crystal, symmetry, system, functional, remark, result, measured
ZnTiI6, R-3, -, PBE, -, calculated smallest direct gap 0.553 eV, -
YSiGeNbS8, I-4m2, -, LDA, -, elastic constant C13 59.57 GPa; elastic constant C33 220.4 GPa; elastic constant C44 35.84 GPa; Poisson's ratio (Hill average) 0.323; longitudinal speed of sound in a polycrystal 6.189 km/s; transverse speed of sound in a polycrystal 3.167 km/s, -
L12 Pt3Al, -, +3% uniaxial strain along [110], PBEsol, -, density 17.35 g/cm³; mean distance to the nearest neighbour 2.725 Å; shortest distance from Al to its first shell of neighbours 2.725 Å; longest distance from Al to its first shell of neighbours 2.818 Å; mean transverse strain -0.923 %, unstrained Pt3Al (phase not stated): density = 17.453 g/cm³ (X-ray)
HfZrN2, Pmmn, +1% biaxial strain in the (001) plane, PBE, doubtful, density of states within about 0.2 eV of the Fermi level 0.281 states/eV per atom, -
KLuSn2O6, Amm2, at 1.5 GPa, r²SCAN, -, lattice constant a 8.058 Å; lattice constant b 5.642 Å; lattice constant c 5.771 Å; density 6.931 g/cm³; mean distance to the nearest neighbour 2.116 Å; mean distance from the K site to its 20 nearest neighbours 3.191 Å, -
In3As2Sb, P1, +0.75% biaxial strain in the (010) plane, PBEsol, doubtful: it relaxed to a cell whose proportions differ from the given one's by over 8%, "energy relative to the unstrained cell 1.031 meV/atom; mean in-plane stress, positive in tension 0.728 GPa", -
PrN2, Fm-3m, at 6 GPa, PBE, -, volume 15.6 Å³/atom, -
Co2Pt2TiGe, P-6m2, -, PBE, doubtful: it includes the strain energy of another functional's geometry, energy of formation -0.26 eV/atom, -
PrN, Fm-3m, -, HSE06, -, calculated band gap 0.00 eV, smallest direct gap = 1.03 eV (optical absorption edge)
HfTiGe2, Pmn21, on the lattice of HfTiSi2, PBE, -, mean distance to the nearest neighbour 2.572 Å; mean distance from the Ge site to its 9 nearest neighbours 2.664 Å, -
VFe6Co5, Cmmm, +2.25% shear strain between [100] and [010], PBE, doubtful, net moment 1.91 μB/atom, -
KNa2PS4, I-42m, -, MACE-MPA-0 (machine-learned potential), -, volume 25.7 Å³/atom, -
HgCd2SeTe2, I-4m2, -, PBEsol+D3(BJ), -, volume 31.8 Å³/atom, -
ScGe2SbTe5, P3m1, -, rVV10, -, elastic constant C33 66.03 GPa; elastic constant C44 25.90 GPa; hole mass (harmonic mean over directions) 0.164 m_e, -
CdSnSiGeO7, P1, -1.2% uniaxial strain along [010], PBEsol, -, mean electron mass 0.30 m_e, -
SrGa3, Pm-3m, -, PBE, doubtful, density of states within about 0.2 eV of the Fermi level 0.552 states/eV per atom; mean Fermi velocity 7.623 10⁵ m/s, -
AuBS2, P3m1, -, SevenNet-0 (machine-learned potential), -, volume 16.0 Å³/atom, -
W5Mo2, Fmmm, -1.5% biaxial strain in the (001) plane, PBE, -, "density of states within about 0.2 eV of the Fermi level 0.486 states/eV per atom; energy relative to the unstrained cell 12.84 meV/atom; mean in-plane stress, positive in tension -8.533 GPa", -
GeScBiTe4, I-4m2, -, r²SCAN, -, calculated band gap 0.00 eV, -
AgCu2Al, R-3m, at 16 GPa, optB88-vdW, -, volume 12.8 Å³/atom, -
MgSnO3, P4mm, -, PBE+D3(BJ), -, calculated smallest direct gap 1.341 eV, -
TiPt2Se3S3, -, sheet, HSEsol, "doubtful: the step to a band edge, which was taken from another method's bands, may not hold here", ionization energy 5.70 eV, -
Mn3Co3Al2N2, Pmmm, on the lattice of Mn3Co3Ga2N2, PBE, -, net moment 0.15 μB/atom, -
TaTiCo6, P4/mmm, -, PBE, -, energy of formation -0.24 eV/atom, -
GaAlBN3, Cm, at 8 GPa, HSE06@PBE, -, calculated band gap 2.73 eV, -
Ge3N4, Fd-3m, on the lattice of Si3N4, PBE+D3, -, hole mass (harmonic mean over directions) 0.874 m_e, -
TiCoNiSi6, P3m1, at 7.5 GPa, PBE, -, density of states within about 0.2 eV of the Fermi level 0.250 states/eV per atom, -
VMoN2, P-3m1, -, r²SCAN, -, density of states within about 0.4 eV of the Fermi level 0.471 states/eV per atom, -
WMoS4, P-6m2, +1% uniaxial strain along [11-20], rev-vdW-DF2, -, calculated band gap 0.87 eV, "unstrained WMoS4 (alloy, P63/mmc): band gap = 1.4 eV (photoluminescence at ambient conditions)"
MgCd5S6, P31m, +3% uniaxial strain along [0001], r²SCAN, -, mean transverse strain -0.950 %, -
Sn2Ge2STe3, Cm, -, PBE, -, energy of formation -0.21 eV/atom, -
Hg2Zn6S7Se, P3m1, -, PBE, -, volume 22.1 Å³/atom, -